First-principles data

When ordered Mg₀.₅Hg₀.₅Se₀.₅Te₀.₅ (space group Pmm2, No. 25) is calculated with PBEsol, the minimum optical phonon frequency ω_min at the Γ point (imaginary modes negative) is 25.40 cm⁻¹.
We ran SevenNet-l3i5 (machine-learned potential) on Cu2SnO4 (space group Fd-3m) and found that its minimum optical phonon frequency ω_min at the Γ point (imaginary modes negative) is 41.33 cm⁻¹.
When HfZrO4 (space group I-4m2) is calculated with rev-vdW-DF2 (remark: without LO-TO splitting), the highest Γ-point phonon frequency is 622 cm⁻¹.
We ran PBE on AgInSn (space group F-43m) and found that its density of states within about 0.2 eV of the Fermi energy is 0.306 states/eV per atom, its mean magnitude of the group velocity on the Fermi surface is 9.779 10⁵ m/s, its single-crystal elastic constant C11 is 40.56 GPa, its single-crystal elastic constant C12 is 41.79 GPa and its single-crystal elastic constant C44 is -1.70 GPa.
We ran LAK on ScB₃N₄ (space group Imm2, No. 44) (3 GPa) and found that its density of states within about 0.2 eV of the Fermi energy is 0.177 states/eV per atom.
We ran PBEsol on CoBaSO (space group Cmcm, No. 63) (remark: doubtful) and found that its spin polarization near the Fermi level is -46.10 %.
We ran PBEsol on Cd₂AsBr (space group P3m1, No. 156) ((0001) in-plane biaxial strain of +0.5%) and found that its atomic volume is 30.7 Å^3/atom.
When Mo₂WAl (space group P2/m, No. 10) ((100) in-plane biaxial strain of -0.8%) is calculated with PBEsol, the density of states within about 0.2 eV of the Fermi energy is 0.711 states/eV per atom, the mean magnitude of the group velocity on the Fermi surface is 4.052 10⁵ m/s, the elastic strain energy is 2.879 meV/atom and the mean in-plane stress σ_∥ (positive = tensile) is -3.584 GPa.
We ran SCAN on ordered Sn₀.₇₅Si₀.₂₅ (space group P3m1, No. 156) and found that its density of states within about 0.2 eV of the Fermi energy is 0.071 states/eV per atom.
When OsCaO₂Te (space group P4/mmm, No. 123) is calculated with PBE, the atomic volume is 18.5 Å^3/atom.
When Zn2SiO4 (space group I-42d) is calculated with PBEsol, the cell parameter a is 7.033 Å, the c is 6.437 Å, the crystallographic density D_x is 4.648 g cm⁻³, the average nearest-neighbor distance ⟨d_NN⟩ is 1.737 Å, the distance from oxygen to the closest atom in its first coordination shell is 1.648 Å and the largest O–ligand distance in the first coordination shell is 1.648 Å. When it is measured, a = 7.007, c = 6.464 Å (diffraction structure refinement). When Zn2SiO4 (willemite, R-3) is measured, the density is 3.9 g/cm³.
We ran PBEsol on SnCu₃CdSiO₈ (space group R3m, No. 160) ((0001) in-plane biaxial strain of -2%) (remark: doubtful: the gap is so narrow that the bands may be inverted) and found that its harmonic mean of the directional hole effective masses is 1.857 m_e.
We ran PW91 on fct iron platinum (remark: doubtful: it includes the strain energy of another functional's geometry) and found that its formation enthalpy is -0.20 eV/atom. As measured, it has a formation enthalpy of -45.9 kJ/mol (give or take 0.02).
We ran PBE0@PBE on ZrAl₂MgO₆ (space group P4/mmm, No. 123) and found that its calculated band-gap energy is 4.56 eV.
When VNb₃Ta₂N₆ (space group P3m1, No. 156) (P3m1-ordered, unlike-pair fraction 0%) is calculated with BLYP, the density of states within about 0.4 eV of the Fermi energy is 0.148 states/eV per atom.
We ran PBEsol on VSnS4 (space group Cmmm) (at 1 GPa) and found that its density of states within about 0.2 eV of the Fermi energy is 0.393 states/eV per atom, its spin polarization near the Fermi level is 64.60 % and its maximum local spin moment is 1.070 μB.
When AlGaInN₃ (space group Cc, No. 9) is calculated with PBEsol, the atomic volume is 12.3 Å^3/atom.
When MgS (magnesium sulphide) (space group P6₃mc, No. 186) is calculated with PBE, the static relative permittivity is 6.7. Measurements on MgS (rock salt, Fm-3m) find a static permittivity of 11.
We ran PBEsol on Al₃Ga₃P₅As (space group P3m1, No. 156) and found that its formation enthalpy is -0.46 eV/atom.
When PdIr₂ (space group I4/mmm, No. 139) (uniaxially strained by -3% along [001], zero transverse strain) is calculated with SCAN, the density of states within about 0.2 eV of the Fermi energy is 1.099 states/eV per atom.
When TaHfN (space group Pmn2₁, No. 31) (Pmn21-ordered, unlike-pair fraction 42%) is calculated with r2SCAN, the atomic volume is 14.1 Å^3/atom.
We ran CHGNet 0.3.0 (machine-learned potential) on Ni₂BaAs₂ (space group C2/m, No. 12) and found that its atomic volume is 20.5 Å^3/atom.
We ran MACE-MPA-0 (machine-learned potential) on Al₃SbAs₂ (space group P3m1, No. 156) and found that its formation enthalpy is -0.35 eV/atom.
When vacancy-ordered double perovskite caesium hafnium iodide ((110) in-plane biaxial strain of +3%) is calculated with r2SCAN (remark: without LO-TO splitting), the highest Γ-point phonon frequency is 151 cm⁻¹.